In3GaSb4 (R3m) by WC (remark: doubtful: it includes the strain energy of another functional's geometry) => ΔH_f -0.1 eV/atom
tetragonal ZnGeS2 (P4mm, No. 99) by optB88-vdW => ΔH_f -0.3 eV/atom
orthorhombic InB2P3 (Imm2, No. 44) by PBE (remark: doubtful: it includes the strain energy of another functional's geometry) => ΔH_f -0.1 eV/atom
Ga2PCl (R3m) by rev-vdW-DF2 => ΔH_f -0.4 eV/atom
orthorhombic Si2CGe (Pmn2_1, No. 31) by LDA => ΔH_f 0.2 eV/atom
Sc3Ni5B2 (P4/mbm) by PBE => ΔH_f -0.5 eV/atom
orthorhombic LaZrNO2 (Pmma, No. 51) by PBE => ΔH_f -2.6 eV/atom
Be3TlPBi2 (P-6m2) by LAK (remark: doubtful: it includes the strain energy of another functional's geometry) => ΔH_f 0.2 eV/atom
cubic NbP (F-43m, No. 216) by r2SCAN (remark: doubtful: it includes the strain energy of another functional's geometry) => ΔH_f -0.1 eV/atom
Na4GdSn6 (P63/mmc) by PBE+U => ΔH_f -0.3 eV/atom
ZrPdSi2 (Pmn21) by PBEsol => ΔH_f -0.7 eV/atom
trigonal Al4TeSe2S (P3m1, No. 156) by PET-OMat-S+D3(BJ) (machine-learned potential) => ΔH_f -0.6 eV/atom
tetragonal La3BiAl2O9 (P4/mmm, No. 123) by PBE (remark: doubtful: it includes the strain energy of another functional's geometry) => ΔH_f -2.5 eV/atom
tetragonal ThAsTe (P4/nmm, No. 129) by TPSS (remark: doubtful: it includes the strain energy of another functional's geometry) => ΔH_f -1.2 eV/atom
LiCl (P63/mmc) by PBE => ΔH_f -1.7 eV/atom [experiment: LiCl (Fm-3m): formation enthalpy = -409 kJ/mol (298 K, thermochemical tables)]
rhombohedral Co3NiGeSi3 (R3, No. 146) by PET-OMat-S (machine-learned potential) => ΔH_f -0.5 eV/atom